Simulation summary

[PBE+U] Li₃Fe₄CoO₈ (P-1): volume = 9.5 Å³ per atom
[DFT (LDA)] TiN: volume = 9.1 Å³ per atom [observed: volume = 9.49 Å³/atom (diffraction)]
[DFT-PBEsol] W₂CSi (R-3m): volume = 12.6 Å³ per atom
[DFT-PBEsol] Sn2GeSi (P-4m2), -1% uniaxial strain along [110]: volume = 27.6 Å³ per atom